First-principles data

SrLa₂Cu₂O₆ (I4/mmm) | SevenNet-0 (machine-learned potential) | V/N 14 Å³/atom
MgSiO₃ (C2/m), -1% equibiaxial strain in (001) | MACE-MPA-0 (machine-learned potential) | V/N 9 Å³/atom; vs observed: unstrained MgSiO3 (Pbca): volume = 10.43 Å³/atom (diffraction)
NiAs-type MoN, -4.5% axial strain in the [0001] direction | PBEsol | V/N 10 Å³/atom; vs observed: unstrained MoN (P63mc): volume = 10.01 Å³/atom (diffraction)
Ga₃InSb₄ (Cm) | MACE-MPA-0 (machine-learned potential) | E_form -0.1 eV per atom
MgZnSSe (Pmm2) | PBE | V/N 23 Å³/atom
GdPt2 (Fd-3m) | WC | electronic density of states near the Fermi level (within about 0.2 eV) 0.437 states/eV per atom | highest spin magnetic moment among all atomic sites 7.027 Bohr magnetons
ScSbSe₂Te, two-dimensional (2D) nanosheet, biaxial in-plane strain ε = +2% | MACE-MPA-0 (machine-learned potential) | lowest ω_opt(Γ) (< 0 if imaginary) 51.36 cm⁻¹
wurtzite ZnSe (P63mc), +2.4% biaxial strain in the (10-10) plane | PET-OMAD-S (machine-learned potential) | lowest ω_opt(Γ) (< 0 if imaginary) 53.84 cm⁻¹
ZrTiO₄ (Cmmm), -2% equibiaxial strain in (001) | PET-MAD-S 1.6 (machine-learned potential) | V/N 11 Å³/atom
AlGa₃P₂Sb₂ (Cm) | WC | theoretical Eg 0.0 eV
fluorite-type SrCl2 (Fm-3m), +2.25% shear strain between [110] and [001] | GW (G₀W₀@PBE) | theoretical Eg 7.5 eV; vs observed: unstrained SrCl2 (Fm-3m): band gap = 7.5 eV (Cl K and L2)
h-MgO (P6₃/mmc), at p = 8 GPa | LDA | V/N 10 Å³/atom; vs observed: MgO (Fm-3m) at ambient pressure: volume = 9.34 Å³/atom (diffraction)
cubic perovskite BaRuO₃ (Pm-3m), at p = 4 GPa | PBEsol | lowest ω_opt(Γ) (< 0 if imaginary) 147.2 cm⁻¹
hexagonal MnSb | PBE | V/N 20 Å³/atom; vs observed: volume = 21.42 Å³/atom (diffraction)
GdAu₉Si₂ (I4₁/amd) | PBE+U | unit cell dimension a 11.21 angstrom | c 7.230 angstrom
face-centered cubic Ag, +1.2% axial strain in the [110] direction | SCAN (remark: doubtful: the differences between the cells may be largely numerical noise or rounding) | electronic density of states near the Fermi level (within about 0.2 eV) 0.267 states/eV per atom | mean carrier speed at the Fermi energy 14.48 10⁵ m/s
AuSb2GaTe5 (P3m1) | rVV10 | V/N 30 Å³/atom
SnCSi₆ (P-42m) | MACE-MPA-0 (machine-learned potential) | stiffness matrix element C44 32.36 GPa | ν_VRH 0.342 | Vickers hardness HV from an empirical formula 3.944 GPa | longitudinal sound speed in the polycrystalline material 5.733 km/s | isotropic aggregate VS 2.809 km/s | elastic Debye temperature θD 353.5 K
AgCuSe (Cmcm) | MACE-MPA-0+D3(BJ) (machine-learned potential) | lowest ω_opt(Γ) (< 0 if imaginary) 37.78 cm⁻¹
Ca₂NiB₂O₆ (P2₁/c) | PBE+U | net spin moment 0.2 Bohr magnetons per atom
ZnSeO₄, two-dimensional (2D) nanosheet | HSE06@PBE | CBM depth below vacuum 6.0 eV
Ge₃Si₅ (P3m1), -0.5% equibiaxial strain in (0001) | GW (G₀W₀@PBE) | theoretical lowest direct bandgap 1.260 eV
Al4PAs2Sb (P3m1) | MACE-MPA-0+D3(BJ) (machine-learned potential) | E_form -0.3 eV per atom
Ni₄SiGeO₈ (F-43m) | CHGNet 0.3.0 (machine-learned potential) | V/N 10 Å³/atom